Compound & Symmetry & Case & Method & Result & measured \\
\hline
GaAlNSb & Pmc21 & on the lattice of GaAlNAs & LDA & mean density of states in a window of roughly ±0.2 eV centred on E$_{F}$ 0.154 states/eV per atom & - \\
calcium titanate & P4mm, no. 99 & - & PBE & average volume per atom 12.7 Å^3/atom & CaTiO3 (Pnma): volume 11.17 Å³/atom (298 K, diffraction) \\